Calculated properties

With DFT-PBEsol, we obtain for ordered CuIn0.5Ga0.5O2 (P-3m1) a lattice parameter a of 3.138 Å, a lattice constant c of 11.54 Å, a crystallographic density Dx of 6.338 g/cc, an average nearest-neighbor distance of 1.899 Å, a minimum distance from In to its nearest neighbors of 2.146 Å and a longest center-to-vertex distance in the In coordination polyhedron of 2.146 Å.

Calculations on WNb2 (P-3m1) (-0.5% biaxial strain in the (0001) plane) with DFT-PBEsol yield a DOS within ~0.2 eV of EF of 0.889 states/eV per atom, an elastic strain energy of 0.330 meV per atom and a mean in-plane stress (negative in compression) of -0.963 GPa.

Calculations on Ca2NiVO6 (P4/mmm) with DFT-PBEsol yield a calculated Eg of 0.0 eV.

With SevenNet-l3i5 (machine-learned potential), we obtain for α-gallia (R-3c) an atomic volume of 10 Å³/atom. When Ga2O3 (C2/m) is measured, the volume is 10.44 Å³/atom (273 K, diffraction).

Calculations on Mg2TiSn3O10 (Cm) with DFT (LDA) yield a lattice parameter a of 10.13 Å, a b lattice parameter of 3.866 Å, a lattice constant c of 10.10 Å, a crystallographic density Dx of 5.146 g/cc, an average nearest-neighbor distance of 1.966 Å and a conventional-cell β of 90.45 °.

Calculations on Sn2SSe3 (P-3m1) (+3% biaxial strain in the (0001) plane, other dimensions held) with PBE+D3(BJ) yield an electron band mass of 0.09 m₀.

With DFT-HSE06, we obtain for cesium trichlorocuprate(II) (CsCuCl3) (C222_1) ((001)-plane biaxial strain: -0.5%) a calculated Eg of 0.7 eV. Measurements on CsCuCl3 (perovskite) find an optical gap of 2.2 eV (film, direct, UV-Vis Tauc plot).

Calculations on NaLaZr2O6 (Amm2) with DFT (LDA) yield a calculated Eg of 3.3 eV.